- SnGe5Te6 in Pm, antimony at the germanium position (Sb_Ge) (site 3 of 3), substituted fraction x = 1/10: PET-MAD-S 1.6 (machine-learned potential) substitutional energy 0.22 eV
- Cr2SbTe6 in P-31m, (11-20) surface, 3.5 Å film: PBEsol+DMFT (remark: not the ground state) maximum dynamically screened moment of a d shell in the paramagnetic state 4.106 μ_B, max. instantaneous d moment 4.207 μ_B
- CsNaHgTe2 in I-4m2: SevenNet-l3i5 (machine-learned potential) (remark: without LO-TO splitting) highest optical phonon frequency at Γ 169 cm⁻¹
- Ca2HfPt7P3 in I-4m2, neutral Ca interstitial, 26-atom cell, from the pure elements: GGA-PBEsol defect formation energy 0.78 eV
- TlGaF6 in R-3, neutral vacant thallium site (Va_Tl), supercell of 32 atoms: GGA-PBEsol total magnetic moment per cell 3 μ_B, maximum site-projected spin moment 0.338 μ_B
- Au2Ag7InSn2 in P3m1, neutral vacant gold site (Va_Au) (next to 6 Ag and 6 Au), supercell of 48 atoms: r²SCAN D(E) averaged from about 0.4 eV below to about 0.4 eV above EF 0.296 states/eV per atom
- Ca2MgGa3Al4 in P-4m2: r²SCAN+rVV10+SOC D(E) averaged from about 0.4 eV below to about 0.4 eV above EF 0.249 states/eV per atom
- Hf2Ti2VSe10, two-dimensional structure: r²SCAN E_vac − EF 5.63 eV
- Y3ZnGa2 in P4/mmm: SevenNet-l3i5 (machine-learned potential) (remark: without LO-TO splitting) highest optical phonon frequency at Γ 144 cm⁻¹
- FrKCl2 in R-3m, (11-20)-oriented surface, 7.0 Å slab: HSE12s+SOC computed band gap 4.88 eV
- In2SnBi2 in C2/m: PBEsol+D3(BJ) (remark: doubtful) D(E) averaged from about 0.4 eV below to about 0.4 eV above EF 0.404 states/eV per atom
- FrNa2SbS4 in I-42m, (100) surface, 11.0 Å film: HSE computed band gap 3.35 eV
- TaMoN in P4/nmm, lutetium at the tantalum position (Lu_Ta), substituted fraction x = 1/8: GGA-PBEsol D(E) averaged from about 0.4 eV below to about 0.4 eV above EF 0.275 states/eV per atom
- HgCu4P2 in C2/m: GGA-PBEsol V/N 17.0 Å³/atom
- Cs2CuAuCl6 in I4/mmm, F substituting for Cl (next to 1 Au), 1 in 18: HSE substitutional energy -1.07 eV
- niobium diarsenide in C2/m, molybdenum at the niobium position (Mo_Nb), substituted fraction x = 1/16: HSE (remark: doubtful: it includes the strain energy of another functional's geometry) substitutional energy 1.14 eV
- BaSbGaS4 in P21/m, neutral vacant sulfur site (Va_S) (site 3 of 3), 28-atom simulation cell, with respect to the elemental phases: GGA-PBEsol defect formation energy 1.60 eV
- RhSi2 in C2/m, platinum at the rhodium position (Pt_Rh), substituted fraction x = 1/12: GGA-PBEsol (remark: doubtful) D(E) averaged from about 0.4 eV below to about 0.4 eV above EF 0.245 states/eV per atom
- TcSi in P213, neutral Si-on-Tc antisite, 32-atom cell, Tc-rich: OFR2 (remark: doubtful: it includes the strain energy of another functional's geometry) defect formation energy 2.66 eV
- PdAu4Ag3, (100)-oriented slab, ~10 Å slab cut parallel to the {110} planes of the tetragonal parent structure: GGA-PBEsol a-axis length 4.038 angstrom, b-axis lattice constant 16.16 angstrom, avg. NN distance rNN 2.820 angstrom, thickness between the outermost atoms 8.171 angstrom
- Sr2Zn3As2O2 in I4/mmm, (100) surface, 8.1 Å film: PET-OMat-S (machine-learned potential) specific surface energy 0.75 J/m²
- Ta3Mo5 in I4mm, (100) surface, 11.2 Å film: GGA-PBEsol D(E) averaged from about 0.2 eV below to about 0.2 eV above EF 0.703 states/eV per atom
- silver(I) chloride in R3m, (11-20)-oriented surface, 4.2 Å slab: HSE computed band gap 3.44 eV [lab value: bulk AgCl (Fm-3m): band gap = 3.2 eV (indirect)]
- Bi3InSe6 in P21/m: DFT-LDA computed band gap 0.20 eV [lab value: Bi1.5In0.5Se3 (alloy, R-3m): band gap = 0.6 eV (film, optical)]